Computed values

According to HSE06, Al3In2P4As [#160] has a calculated smallest direct gap of 1.787 eV and a directionally averaged hole effective mass (harmonic mean) of 0.289 m₀.

According to LDA, InTaO4 [F-43m] (remark: doubtful: it includes the strain energy of another functional's geometry) has a heat of formation of -2.36 eV atom⁻¹.

According to optB86b-vdW, Pb5Sn3Ir4 [#215] has an elastic-constant Debye temperature T_D of 171.0 K.

At the r²SCAN level, Pb3SnS3Se [#8] (remark: doubtful) shows an average electron effective mass of 0.16 m₀.

According to PBEsol, YLaGeSe [#160] has a density of electronic states g(E) within roughly 0.2 eV on either side of the Fermi level of 0.302 states/eV per atom, an average electron speed at the Fermi level of 3.703 10⁵ m/s, a G_Hill of 36.13 GPa, a modulus of elasticity (Hill average) of 92.09 GPa, an elastic tensor component C11 of 109.5 GPa and an elastic tensor component C12 of 42.44 GPa.

According to r²SCAN+D3(BJ), In6TeS5 [#8] has a directionally averaged hole effective mass (harmonic mean) of 0.331 m₀, a highest phonon frequency at q = 0 for the cell used in the calculation of 305.1 cm^-1 and a ΔH_mix relative to InTe (R-3m) and InS (R-3m) of 12.64 meV atom⁻¹.

At the r²SCAN level, Ta3ZrSi2Ge2Te4 [#42] shows a density of electronic states g(E) within roughly 0.4 eV on either side of the Fermi level of 0.369 states/eV per atom.

At the HSE06 level, Pt4NiAl3 [#139] shows a volume per atom of 13.8 Å^3/atom.

According to r²SCAN+rVV10, Ge2InSbSe5 [#160] (remark: doubtful: differences from other cells or methods may come from unequal k-meshes, smearings or other settings) has a G_Hill of 16.46 GPa, a modulus of elasticity (Hill average) of 42.70 GPa, an elastic tensor component C11 of 79.90 GPa, an elastic tensor component C12 of 34.93 GPa, an elastic tensor component C13 of 20.79 GPa and an elastic tensor component C33 of 35.97 GPa.

At the HSE12 level, HgTa3 [#223] shows a volume per atom of 18.3 Å^3/atom.

According to PET-OMat-S (machine-learned potential), SrAs2 [P21/m] has a G_Hill of 23.35 GPa, a modulus of elasticity (Hill average) of 58.65 GPa, a Hill-averaged Poisson ratio of 0.256, a polycrystalline longitudinal sound velocity of 3.778 km s⁻¹, a polycrystalline transverse sound velocity of 2.164 km s⁻¹ and an elastic-constant Debye temperature T_D of 240.5 K.

At the r²SCAN level, Bi6La3SbAs2 [#12] shows a minimum optical phonon frequency ω_min at the Γ point (imaginary modes negative) of 18.08 cm^-1.

According to MACE-MPA-0 (machine-learned potential), BaS2 (barium disulfide) [#71] has a minimum optical phonon frequency ω_min at the Γ point (imaginary modes negative) of 87.60 cm^-1.

According to LDA, AlZn2SrSi [#107] has a density of electronic states g(E) within roughly 0.2 eV on either side of the Fermi level of 0.237 states/eV per atom.

At the PBEsol+DMFT level, AgMnSc2C [#123] (+1.5% uniaxial strain along [001]) shows a largest paramagnetic-state d-shell local moment at long times of 2.719 μB and a largest instantaneous d-shell moment m_inst of 3.086 μB.

At the LDA level, In4AgNi [#123] shows a density of electronic states g(E) within roughly 0.2 eV on either side of the Fermi level of 0.365 states/eV per atom.

At the rVV10 level, TiZrHfTe6 [#146] shows a volume per atom of 30.3 Å^3/atom.

At the LDA level, CrV [#221] shows a density of electronic states g(E) within roughly 0.4 eV on either side of the Fermi level of 0.949 states/eV per atom, a highest phonon frequency at q = 0 for the cell used in the calculation of 329.5 cm^-1 and a ΔH_mix from the Im-3m end members V and Cr of -93.40 meV atom⁻¹.

At the PBEsol level, LaCuSb2 [P4/nmm] (remark: without LO-TO splitting) shows an ω_max(Γ) of 179 cm^-1.

At the PET-MAD-S 1.6 (machine-learned potential) level, K2Mg2PBi [P4mm] shows an elastic tensor component C44 of 14.59 GPa, a Hill-averaged Poisson ratio of 0.202, a polycrystalline longitudinal sound velocity of 3.839 km s⁻¹, a polycrystalline transverse sound velocity of 2.346 km s⁻¹ and an elastic-constant Debye temperature T_D of 251.3 K.

According to PET-MAD-S 1.6 (machine-learned potential), KClF [#139] has a heat of formation of -2.04 eV atom⁻¹.

At the HSE06 level, GaPO4 (gallium phosphate) [#82] (+1.5% uniaxial strain along [110], other dimensions held) shows a mean nearest-neighbor separation of 1.575 Å, a smallest first-neighbour distance of gallium of 1.819 Å and a longest Ga–X distance (X = first-shell neighbor) of 1.819 Å.

At the PBEsol level, GeTe3 [#123] (remark: doubtful) shows a density of electronic states g(E) within roughly 0.2 eV on either side of the Fermi level of 0.408 states/eV per atom and an average electron speed at the Fermi level of 10.73 10⁵ m/s.

According to HSE06, MoLi2NaF6 [#148] (remark: without LO-TO splitting) has an ω_max(Γ) of 533 cm^-1.

At the MS-PBEl level, Rh3ScB2 [#191] (+1.5% shear strain between [0001] and [1-100]) shows a density of electronic states g(E) within roughly 0.2 eV on either side of the Fermi level of 0.405 states/eV per atom, a strain energy per atom of 1.051 meV atom⁻¹ and a shear stress component of 1.795 GPa.

According to LDA, rock-salt tin(II) telluride [#225] (-2.25% uniaxial strain along [001]) has a volume per atom of 30.2 Å^3/atom. When unstrained SnTe (Fm-3m) is measured, the volume is 31.55 Å³/atom (diffraction).

According to SevenNet-l3i5 (machine-learned potential), AlGa4AgSe8 [#111] has a volume per atom of 25.8 Å^3/atom.

At the MACE-MPA-0 (machine-learned potential) level, Ni2In2Sb [P-3m1] (on the lattice of Au2In2Sb) shows a minimum optical phonon frequency ω_min at the Γ point (imaginary modes negative) of 17.44 cm^-1.

According to SevenNet-0+D3(BJ) (machine-learned potential), WCaS4 [#88] has a volume per atom of 23.3 Å^3/atom.

According to PBEsol, Y2La4O9 [#164] has a low-frequency dielectric constant of 23.8.

At the PBEsol level, Sr2RuH6 [Fm-3m] (+3% biaxial strain in the (001) plane, other dimensions held) shows a strain energy per atom of 8.255 meV atom⁻¹ and an average in-plane normal stress (+ tensile, − compressive) of 3.516 GPa.

At the rVV10 level, Zn2CdMg2Se5 [#160] (+1% biaxial strain in the (0001) plane) shows a calculated smallest direct gap of 0.927 eV.